Simulation summary

| Crystal | Space group | Case | Functional | Remark | Result | measured |
|---|---|---|---|---|---|---|
| Na2Sn2O5 | C2/m | - | r2SCAN | - | lowest optical phonon frequency at Γ (imaginary shown as negative) -89.34 cm⁻¹; mean high-frequency relative permittivity 3.154; directionally averaged long-wavelength refractive index 1.776 | - |
| BeKSb | P-6m2 | - | PET-MAD-S 1.6+D3(BJ) (machine-learned potential) | - | incompressibility 34 GPa | - |
| rutile O2Sn | P42/mnm | -4.5% uniaxial strain along [110], other dimensions held | HSE06 | - | calculated min. direct gap 3.309 eV | unstrained O2Sn (tetragonal, P42/mnm): band gap = 3.6 eV |
| ordered In0.2Al0.8Sb | I-4 | - | LDA | - | V/N 30 Å3/atom | - |
| F6GaNaSn | P312 | - | r2SCAN | - | m_e* 0.66 m0 | - |
| wurtzite CdSe | - | -2.25% uniaxial strain along [11-20] | HSE06 | - | calculated energy gap 1.5 eV | unstrained CdSe (wurtzite, P63mc): band gap = 1.73 eV (at Γ) |
| ScS | P63/mmc | - | PBEsol | - | formation enthalpy -2.0 eV atom⁻¹ | ScS (Fm-3m): formation enthalpy = -413 kJ/mol (powder, 298 K, mass-loss Knudsen effusion) |
| Mg3Rh4V | P4/mmm | - | MACE-MPA-0 (machine-learned potential) | - | formation enthalpy -0.5 eV atom⁻¹ | - |
| B2C2La | I4/mcm | - | LAK | - | V/N 12 Å3/atom | B2C2La (P4/mbm): volume = 11.55 Å³/atom (diffraction) |
| AsBN4Si | R3 | - | HSE06 | doubtful: two programs disagree under PBEsol | calculated energy gap 5.4 eV | - |
| Mo3NbV2 | C2/m | - | LDA | - | density of states within about 0.2 eV of the Fermi energy 0.716 states/eV per atom | - |
| CdZn3S3Te | P3m1 | -0.75% uniaxial strain along [1-100] | Stillinger-Weber (force field) | - | lowest optical phonon frequency at Γ (imaginary shown as negative) 56.82 cm⁻¹ | - |